Calculated properties

trisodium yttrium hexafluoride in Pmn2_1, spin-unpolarized / r2SCAN / atomic volume: 13.4 A^3/atom
F2N3P2Tl in Fdd2 / r2SCAN / calculated band gap Eg: 4.53 eV
strontium digallide in P6/mmm / isotropic Eliashberg theory in PBEsol / Tc (isotropic Migdal–Eliashberg): 0.2 K
barium carbonate in Pmmn / r2SCAN (remark: without LO-TO splitting) / highest phonon wavenumber at q = 0 (without LO–TO splitting): 1450 cm^-1 [measured: BaCO3 (Pnma): highest zone-centre phonon = 1520 cm⁻¹ (unpolarised Raman)]
IrLi2 in P6/mmm / r2SCAN / atomic volume: 13.2 A^3/atom
CH5B5 in P-1 / HSE06 / calculated Eg^dir: 7.06 eV
Bi2Ni in C2/m / r2SCAN / magnetic moment per atom: 0.00 μB/atom
Ag2AlBSe4 in I-4 / r2SCAN+rVV10 / calculated band gap Eg: 1.82 eV
PdTeS in Pca21 / PBEsol / magnetic moment per atom: 0.00 μB/atom
OsSi3V4 in P-4m2 / r2SCAN / magnetic moment per atom: 0.00 μB/atom
PbCl2-type barium bromochloride / r2SCAN / D_calc: 4.43 g/cm³ / energy above the lowest-energy combination of other phases: -18 meV atom⁻¹ / E_coh per atom: 4.34 eV/atom [measured: BaBrCl (Pnma): density = 4.5 g/cm³ (Eu-doped)]
AuCuI4K2 in Fmm2, compare: mixture / PBEsol / V_PBEsol: 37.23 A^3/atom / E_form at the PBEsol level: -0.723 eV/atom
Cd2CsCuTe3 in Ama2, compare: mixture / RPBE / RPBE band gap: 0.00 eV
δ-yttrium(II) hydride in Fm-3m / PBEsol, Reuss's bound at 300 K / Reuss-averaged bulk modulus at 300 K (PBEsol): 79 GPa [measured: bulk modulus = 85.34 GPa (polycrystal, resonant ultrasound spectroscopy)]
L12 Fe3Ge / r2SCAN / magnetic moment per atom: 1.95 μB/atom [measured: saturation moment per atom = 1.65 μB (cubic L1_2 (ε1), 0 K)]
HgMo2PbS4 in P-3m1 / r2SCAN / atomic volume: 22.5 A^3/atom